{"formula": "(010)-oriented GeSiO₄ surface", "sg": "P2₁/c, #14", "case": "8.6 Å thick film", "xc": "DFT (PBEsol)", "electron affinity [eV]": 5.49}
{"formula": "CdZnSe₂ (cadmium zinc selenide)", "sg": "P3m1, #156", "case": "(11-20) face, 4.1 Å thick film", "xc": "r2SCAN+D4", "electron affinity [eV]": 3.28}
{"formula": "AgTaS3", "sg": "Cmcm", "case": "(110) surface, 9.9 Å film", "xc": "DFT (PBE)", "electron affinity [eV]": 5.35}
{"formula": "3R-MoS2", "sg": "R3m", "case": "sheet, 1 layer", "xc": "HSE06@PBE", "electron affinity [eV]": 3.87, "measured": "MoS2 (P63/mmc): electron affinity = 4 eV"}
{"formula": "PbCdSeTe", "sg": "R3m", "case": "(11-20) surface, 6.5 Å film", "xc": "DFT (PBE)", "electron affinity [eV]": 3.34}
{"formula": "(100)-oriented rutile GeO₂ surface", "case": "11.2 Å thick film", "xc": "DFT (PBE)", "electron affinity [eV]": 6.57}
{"formula": "Cs2O", "sg": "R-3m", "case": "(11-20) surface, 6.4 Å film", "xc": "DFT (PBE)", "electron affinity [eV]": 1.64, "measured": "Cs2O (R-3m): electron affinity = 0.6 eV (approximate)"}
{"formula": "(100)-oriented BAl₂P₂As surface", "sg": "Imm2, #44", "case": "9.2 Å thick film", "xc": "SCAN", "electron affinity [eV]": 4.60}
{"formula": "SnSeO₄", "case": "freestanding sheet", "xc": "DFT (PBE)", "electron affinity [eV]": 4.08}
{"formula": "wurtzite CdSe", "sg": "P63mc", "case": "(10-10) surface, 3.8 Å film", "xc": "DFT-LDA", "electron affinity [eV]": 4.09, "measured": "CdSe (P63mc): electron affinity = 4.87 eV (photoemission ionisation energy minus band gap)"}
{"formula": "PbC₂O₄", "sg": "P-1, #2", "case": "freestanding sheet, 1 ML", "xc": "LAK", "electron affinity [eV]": 2.63}
{"formula": "(110)-oriented chalcopyrite GaCuSe₂ surface", "case": "5.9 Å thick film", "xc": "DFT (PBEsol)", "electron affinity [eV]": 4.74, "measured": "GaCuSe2 (I-42d): electron affinity = 4 eV"}